First-principles data

## MnP-type nickel germanide
LDA results
lattice parameter a: 5.245 angstrom
b: 3.430 angstrom
lattice constant c: 5.684 angstrom
ρ_calc: 8.529 g/cm^3
average nearest-neighbor distance: 2.302 angstrom
smallest first-neighbour distance of nickel: 2.302 angstrom
experiment: a = 5.4, b = 3.45, c = 5.85 Å (powder, X-ray diffraction, on the paper's own axes)

## ordered GaSe0.75S0.25, nanosheet
GGA-PBEsol results
remark: doubtful
hole conductivity effective mass (directional harmonic mean): 3.091 m_e